First-principles data

Compound & Symmetry & System & Theory & Remark & Result & expt. \\
\hline
cubic lithium iodide & - & under 2 GPa & DFT-LDA & - & theoretical Eg 4.29 eV & LiI (Fm-3m) at ambient pressure: band gap = 5.9 eV \\
alpha-gallium oxide & R-3c & uniaxial strain ∥ [0001]: +2% & HSE06@PBE & - & theoretical Eg 4.29 eV & unstrained Ga2O3 (α, corundum, R-3c): band gap = 5.1 eV \\
HfMgO6SnZn & R3 & uniaxial strain ∥ [0001]: +1.2% & PET-MAD-S 1.6 (machine-learned potential) & - & energy difference ΔE with respect to the unstrained lattice 1.035 meV per atom; uniaxial stress σ (positive in tension) 2.440 GPa & - \\
HfWO5 & Pmn21 & - & DFT (PBE) & doubtful & hole effective mass (harmonic mean over directions) 4.251 mₑ & - \\
ordered Ge0.375Si0.625 & Cm & +1.5% (100) biaxial strain & r2SCAN meta-GGA & - & length of lattice vector a 14.06 Å; unit-cell parameter b 3.962 Å; cell parameter along the c axis 6.486 Å; mass per unit volume 3.319 g/cm^3; average distance from each atom to its closest neighbor 2.378 Å; shortest center-to-vertex distance in the Si coordination polyhedron 2.347 Å & - \\
Ca3In & Fm-3m & - & DFT-LDA & - & volume per atom 29.4 Å³ per atom & - \\
Cu2In2Se3S & C2 & - & DFT (PBE) & - & length of lattice vector a 13.00 Å; unit-cell parameter b 5.784 Å; cell parameter along the c axis 5.788 Å; mass per unit volume 5.330 g/cm^3; average distance from each atom to its closest neighbor 2.415 Å; angle between the a and c axes of the conventional cell 116.4 degrees & - \\
Mo3Ni & Pm-3m & - & DFT (PBEsol) & - & elastic constant C44 147.8 GPa; ν (Hill average) 0.348; longitudinal sound velocity vl (polycrystalline) 6.110 km/s; transverse wave speed cT in a polycrystalline solid 2.950 km/s; Debye temperature from elastic constants 409.2 K & - \\
O4VW & Cmmm & - & DFT (PBEsol) & doubtful: it includes the strain energy of another functional's geometry & formation enthalpy -2.19 eV atom⁻¹ & - \\
Cd6SSe5 & P3m1 & - & DFT (PBEsol) & - & elastic constant C33 84.32 GPa; elastic constant C44 13.13 GPa; ν (Hill average) 0.369; longitudinal sound velocity vl (polycrystalline) 3.645 km/s; transverse wave speed cT in a polycrystalline solid 1.662 km/s; Debye temperature from elastic constants 184.7 K & - \\
PbO (lead(II) oxide) & - & nanosheet & PET-MAD-S 1.6 (machine-learned potential) & - & mean 2D Young's modulus 14.01 N/m & - \\
KLaO6Ti2 & P4/mmm & -1.5% (100) biaxial strain & DFT (PBE) & - & theoretical minimum direct band gap 2.067 eV & - \\
Pb2HfTiO6 & P4mm & -2% biaxial strain in the (001) plane & DFT (PBEsol) & - & length of lattice vector a 5.511 Å; cell parameter along the c axis 4.341 Å; mass per unit volume 9.278 g/cm^3; average distance from each atom to its closest neighbor 2.023 Å; shortest center-to-vertex distance in the Ti coordination polyhedron 1.756 Å; longest Ti bond length in the first coordination shell 1.938 Å & - \\
LiDy4FeCd2 & R-3m & - & DFT (PBE) & - & electronic density of states near the Fermi level (within about 0.2 eV) 6.554 states/eV per atom; spin polarisation in the vicinity of the Fermi level -89.60 %; largest atomic spin magnetic moment 4.680 μB & - \\
CoCu2Ni2 & R-3m & -0.5% (0001) biaxial strain & DFT (PBEsol) & - & ε⊥ (normal to the (0001) plane) 0.328 % & - \\
AlRe3 & Fm-3m & - & PET-MAD-S 1.6 (machine-learned potential) & - & wavenumber of the lowest-lying optical phonon at the Brillouin zone centre (negative if imaginary) 101.3 cm⁻¹ & - \\
CoCu2Ni & Fm-3m & under 6 GPa & DFT (PBEsol) & - & length of lattice vector a 5.528 Å; mass per unit volume 9.621 g/cm^3; average distance from each atom to its closest neighbor 2.394 Å; average of the 8 shortest interatomic distances from the Cu site 2.394 Å & - \\
NiSi2Zr & Pmn21 & -0.8% (001) biaxial strain & DFT (PBE) & - & volume per atom 14.3 Å³ per atom & - \\
ordered MoSe1.5Te0.5 & P3m1 & +1.5% (0001) biaxial strain, out-of-plane dimension fixed & DFT-LDA & - & theoretical minimum direct band gap 0.982 eV & MoSe1.5Te0.5 (alloy, P63/mmc): optical gap = 1.42 eV (1 layer, photoluminescence peak) \\
Ge3Si2Sn & P3m1 & +3% (0001) biaxial strain, out-of-plane dimension fixed & DFT-LDA & - & electronic density of states near the Fermi level (within about 0.2 eV) 0.046 states/eV per atom & - \\
SiO2 (silica) & P1 & - & DFT (PBEsol) & - & volume per atom 17.3 Å³ per atom & volume = 14.74 Å³/atom (diffraction) \\
Pd8Pb3Si & P-6m2 & at 12 GPa & DFT-LDA & - & electronic density of states near the Fermi level (within about 0.4 eV) 0.429 states/eV per atom & - \\
Ge4Ni2PdPt & Pm & +2.4% (001) biaxial strain, out-of-plane dimension fixed & DFT (PBEsol) & - & average distance from each atom to its closest neighbor 2.422 Å; shortest center-to-vertex distance in the Ge coordination polyhedron 2.394 Å; longest Ge bond length in the first coordination shell 3.006 Å & - \\
ordered ZnS0.625Se0.375 & P3m1 & - & Stillinger-Weber (force field) & - & polycrystalline shear modulus in the Voigt-Reuss-Hill approximation 30.34 GPa; aggregate Young's modulus Y (VRH) 81.22 GPa; elastic constant C11 124.3 GPa; elastic constant C12 63.81 GPa; elastic constant C13 61.17 GPa; elastic constant C33 134.7 GPa & - \\
Ba3HfSn2O9 & Pmmm & on the lattice of Ba3HfTi2O9 & SCAN & - & average electron effective mass 0.30 mₑ & - \\
MoSiY & P4/nmm & - & RPBE & - & formation enthalpy -0.53 eV atom⁻¹ & - \\
ordered NbW0.5Mo0.5 & P2/m & -1.2% (100) biaxial strain & PET-OMat-S (machine-learned potential) & - & energy difference ΔE with respect to the unstrained lattice 3.186 meV per atom; average in-plane stress (tensile positive) -2.568 GPa & - \\
FeNaO8Sn3 & Cm & - & r2SCAN meta-GGA & - & magnetic moment 0.00 μB/atom & - \\
SeTe & P1 & ordered, space group P1, 33% unlike pairs & DFT (PBEsol) & doubtful: the gap is so narrow that the bands may be crossed or inverted & theoretical minimum direct band gap 0.151 eV & Se0.5Te0.5 (alloy, P3121): optical gap = 0.75 eV (approximate, nominal composition, optical absorption) \\
zinc-blende Si0.5Ge0.5 & - & +0.8% (110) biaxial strain & DFT (PBE) & - & theoretical Eg 0.54 eV & Si0.5Ge0.5 (alloy, amorphous): optical gap = 1.43 eV (film, hydrogenated a-Si,Ge:H, about 50 at.% Ge, magnetron sputtered, Tauc plot) \\
hexagonal WC & P-6m2 & - & r2SCAN meta-GGA & - & volume per atom 10.4 Å³ per atom & volume = 10.38 Å³/atom (300 K, diffraction) \\
6H-silicon carbide & P63mc & +1.5% (0001) biaxial strain & DFT (PBE) & - & wavenumber of the lowest-lying optical phonon at the Brillouin zone centre (negative if imaginary) 140.8 cm⁻¹; mean electronic dielectric constant ε∞ 7.190; polarization-averaged long-wavelength refractive index 2.681; ne − no 0.017 & unstrained SiC (6-layer polytype, P63mc): size of the birefringence = 0.043 (at 589 nm, Thibault's sodium-light value); unstrained SiC (6H, P63mc): electronic permittivity = 6.7 (300 K); unstrained SiC (α, 6H, P63mc): refractive index = 2.67 \\